DFT results

As measured, FeNi3 (Pm-3m) has a saturation moment per atom of 1.183 μB (magnetic induction). r2SCAN gives L12 FeNi3 (space group Pm-3m) a magnetization M of 1.30 μB/atom.
LDA predicts that Cu4In3ScO8 (space group C2/m) has an electron band mass of 0.52 mₑ.
LDA predicts that CsRbSnF6 (cesium rubidium tin fluoride) (space group P3m1) has a calculated direct band gap of 5.599 eV.
PBE gives GaY3N4 (gallium yttrium nitride) (space group P3m1) an average volume per atom of 16.6 Å³/atom.
CHGNet 0.3.0 (machine-learned potential) predicts that ZrTiNbN3 (zirconium titanium niobium nitride) (space group Imm2) (-2.4% biaxial strain in the (001) plane, other dimensions held) has a strain energy of 21.61 meV atom⁻¹ and an average in-plane stress (σ_xx + σ_yy)/2 (tensile > 0) of -14.30 GPa.
PET-OMat-S (machine-learned potential) predicts that Ga4Al3As7 (space group R3m) (remark: without LO-TO splitting) has a top zone-centre optical mode of 365 cm^-1.
PBEsol predicts that PbSiGe2 (space group R3m) has a DOS within ~0.2 eV of E_F of 0.161 states/eV per atom and a mean carrier speed at the Fermi energy of 6.110 10⁵ m/s.
GFN1-xTB (tight binding) predicts that Ga3PAs2 (space group Cm) (-1% uniaxial strain along [010]) (remark: without LO-TO splitting) has a top zone-centre optical mode of 317 cm^-1.